First-principles data

Ag3Cu2Al3 (P3m1, No. 156), (11-20) slab, 4.3 Å thick film | DFT-PBEsol | work function 4.46 eV
Y8FeGa2 (C2/m), (110) surface, 14.3 Å film | r2SCAN+rVV10 | work function 3.21 eV
MgI2 (P3m1), sheet, 2 layers | r2SCAN+D3(BJ)+SOC | electron effective mass 0.40 m_e
Zr4AlC2Sb (P-6m2, No. 187), (11-20) slab, 8.3 Å thick film | r2SCAN+SOC | density of states within about 0.2 eV of the Fermi level 0.462 states/eV per atom
Ta2PdAl3 (P6_3/mmc, No. 194) | DFT-PBEsol | elastic constant C33 351.6 GPa | elastic constant C44 107.9 GPa | Poisson's ratio (Hill average) 0.243 | longitudinal speed of sound in a polycrystal 5.726 km/s | transverse speed of sound in a polycrystal 3.335 km/s | elastic Debye temperature 444.4 K
TaRuRhGa (I-4m2, No. 119), (100) slab, 10.3 Å thick film | TM (remark: doubtful: it includes the strain energy of another functional's geometry) | surface energy 2.90 J/m2
Au5Ag2Cu (I4/mmm, No. 139), (100) slab, 6.0 Å thick film | HISS | calculated band gap 0.00 eV
Cu2ZnSiSe4 (Pmn21), Sb substituting for Zn, 1 in 4 | DFT-HSE06 | calculated widest gap near the Fermi level 0.820 eV | calculated gap between filled and empty levels 0.820 eV | net spin moment of the cell 1 μB | largest spin moment on one atom 0.353 μB [lab value: Cu2ZnSiSe4 (Pmn21): band gap = 2.35 eV (roughly, a direct gap, at room temperature, by electrolyte electroreflectance, on a single crystal)]
In3Bi3TeSe5 (Cm, No. 8) | DFT-r2SCAN (remark: doubtful) | mean electronic relative permittivity 16.97 | long-wavelength refractive index (mean over directions) 4.119
Ca2Pt4Zn3Ga (P-4m2), neutral Ca interstitial, 30-atom cell, from the pure elements | PET-OMat-S (machine-learned potential) | formation energy 1.74 eV
stannite Cu2ZnGeSe4 (I-42m), Li substituting for Ge, 1 in 4 | DFT-HSE06 (remark: doubtful: a missing or small moment may come from starting with too little spin, or none) | calculated gap between filled and empty levels 0.000 eV
TaW3Mo4 (Immm, No. 71), (010) slab, 6.7 Å thick film | DFT-r2SCAN | mean distance to the nearest neighbour 2.693 Å | distance between the film's outermost nuclei 4.480 Å | shortest distance between two atoms 2.668 Å
MgSc4Ir2Cu (R-3m, No. 166), neutral Ir-on-Sc antisite defect (next to 1 Cu, 4 Ir, 3 Mg and 6 Sc), 32-atom supercell | DFT-HSE06 | density of states within about 0.4 eV of the Fermi level 0.491 states/eV per atom
HfMo3Se2Te6 (P3m1, No. 156), Bi substitutional on Te (site 5 of 6), 1 of 24 replaced | DFT-HSE06 (remark: doubtful: it includes the strain energy of another functional's geometry) | substitution energy 1.71 eV
Ti6PtNiSi8 (Pm, No. 6), neutral Pt-on-Si antisite defect (site 4 of 8), 32-atom cell, chemical potentials of the pure elements | OFR2 (remark: doubtful: it includes the strain energy of another functional's geometry) | formation energy -0.73 eV
Cu2ZnHg3B2Se8 (C2, No. 5) | DFT-PBEsol | volume 21.2 Å³/atom